r2SCANh gives CsLaSSe in R3m a computed band gap E$_{g}$ of 3.15 eV. r2SCAN+D3(BJ)-ATM+SOC gives Mg$_{4}$PtCu in I422 (remark: doubtful) a DOS within ~0.2 eV of E$_{F}$ of 0.406 states/eV per atom. hybrid DFT (HSE06) gives Ti$_{2}$V$_{3}$C$_{4}$ in C2/m (at 8 GPa) a volume of 9.7 Å³/atom. PET-MAD-S 1.6+D3(BJ) (machine-learned potential) gives LiBa$_{2}$CuAs$_{2}$ in P-6m2 a volume of 25.4 Å³/atom. r2SCAN-L predicts that MgTa$_{2}$Ti in P4/mmm has an enthalpy of formation of 0.18 eV/atom. N12 predicts that ordered In$_{0.6}$Ga$_{0.4}$As in R3m (+3% biaxial strain in the (0001) plane, other dimensions held) (remark: doubtful: the gap is so narrow that the bands may be crossed or inverted) has a computed lowest direct bandgap of 0.059 eV. AM05 predicts that Ba$_{2}$Zn$_{2}$GePb in Amm2 has a DOS within ~0.4 eV of E$_{F}$ of 0.403 states/eV per atom. TASK predicts that BeHg$_{2}$Zn$_{2}$Se$_{5}$ in I-4m2 has an orientationally averaged effective hole mass (harmonic average) of 0.272 m₀. DFT (LDA) predicts that GaAl3N3As in P3m1 (-1.6% biaxial strain in the (0001) plane) has a DOS within ~0.2 eV of E$_{F}$ of 0.190 states/eV per atom and an average in-plane stress (tensile positive) of -3.548 GPa. MACE-MPA-0 (machine-learned potential) gives Fe$_{3}$CoPd$_{2}$ in P4/mmm (on the lattice of Fe3CoNi2) a min. optical phonon freq. at Γ (imag. as negative) of 93.80 cm-1. HISS gives RhAgCu$_{4}$ in P4/mmm a computed band gap E$_{g}$ of 0.00 eV. DFT (PBEsol) predicts that AuCu$_{3}$Li$_{4}$ in P4/mmm has a DOS within ~0.2 eV of E$_{F}$ of 0.285 states/eV per atom, a polycrystalline shear modulus in the Voigt-Reuss-Hill approximation of 32.01 GPa, a Young's modulus (Voigt–Reuss–Hill average) of 82.67 GPa, a C$_{11}$ of 100.7 GPa, a C$_{12}$ of 75.50 GPa and a C$_{13}$ of 45.30 GPa. hybrid DFT (HSE06) predicts that In2Ga2AsSbP2 in Pm has a computed band gap E$_{g}$ of 0.68 eV. PBE0 gives AuAlS$_{2}$ in C2 a computed band gap E$_{g}$ of 3.24 eV. PET-OMat-S (machine-learned potential) gives Ta8Au in I4/mmm a min. optical phonon freq. at Γ (imag. as negative) of 75.43 cm-1. MS2 gives YAuZn$_{2}$Ge in I4mm a DOS within ~0.2 eV of E$_{F}$ of 0.291 states/eV per atom. LDA (VWN) predicts that CoPt$_{8}$ in I4/mmm (at 15 GPa) has a computed band gap E$_{g}$ of 0.00 eV. PET-OMat-S (machine-learned potential) predicts that Na$_{3}$SH in Pm-3m has a bulk elastic modulus of 29 GPa. RPA@r2SCAN predicts that KLi2BN2 in I4/mmm has an enthalpy of formation of -0.82 eV/atom. hybrid DFT (HSE06) gives HfO2 in P42/nmc (+3% uniaxial strain along [001]) a volume of 11.1 Å³/atom. Measurements on unstrained HfO2 (P21/c) find a volume of 11.53 Å³/atom (diffraction). PET-OMAD-S (machine-learned potential) gives CaPdPtGe2 in I-4m2 (remark: without LO-TO splitting) a highest Γ-point phonon frequency of 246 cm-1. DFT (r2SCAN) predicts that Mn$_{3}$ReGa$_{4}$Si$_{4}$ in I4mm has a conduction-band effective mass of 0.93 m₀. DFT (LDA) predicts that Mg$_{4}$GaSn in P4/mmm has a volume of 23.5 Å³/atom. hybrid DFT (HSE06) gives RuAl$_{2}$ in P4/mmm a computed band gap E$_{g}$ of 0.00 eV. In the lab, RuAl2 (Fddd) shows a band gap of 0.3 eV (polycrystal, 95% dense, Arrhenius fit of resistivity above 500 K). DFT (LDA) gives Cd$_{2}$ZnSeTe$_{2}$ in I-4m2 a volume of 29.4 Å³/atom. HISS predicts that FeCoNi$_{2}$ in P4/mmm (-1% biaxial strain in the (001) plane) (remark: doubtful: it relaxed to a cell whose proportions differ from the given one's by over 8%) has a volume of 11.4 Å³/atom. hybrid DFT (HSE06) predicts that K$_{5}$AgO$_{2}$S in P4/mmm has a computed lowest direct bandgap of 2.938 eV, a polycrystalline shear modulus in the Voigt-Reuss-Hill approximation of 11.86 GPa, a Young's modulus (Voigt–Reuss–Hill average) of 30.94 GPa, a C$_{11}$ of 48.32 GPa, a C$_{12}$ of 8.05 GPa and a C$_{13}$ of 16.23 GPa. hybrid DFT (HSE06) gives Fe$_{5}$Ir in Cmmm an enthalpy of formation of -0.19 eV/atom. CHGNet 0.3.0 (machine-learned potential) gives MgFeF6 in R-3 (remark: without LO-TO splitting) a highest Γ-point phonon frequency of 625 cm-1. DFT (PBEsol) predicts that LiAg$_{3}$O$_{2}$ in Pn-3m has an enthalpy of formation of -0.21 eV/atom. hybrid DFT (HSE06) predicts that Pb$_{3}$S$_{2}$BrCl in Cm (remark: without LO-TO splitting) has a highest Γ-point phonon frequency of 238 cm-1. DFT (r2SCAN) predicts that TiCoAgCu in F-43m has a magnetization M of 0.27 μ_B/atom.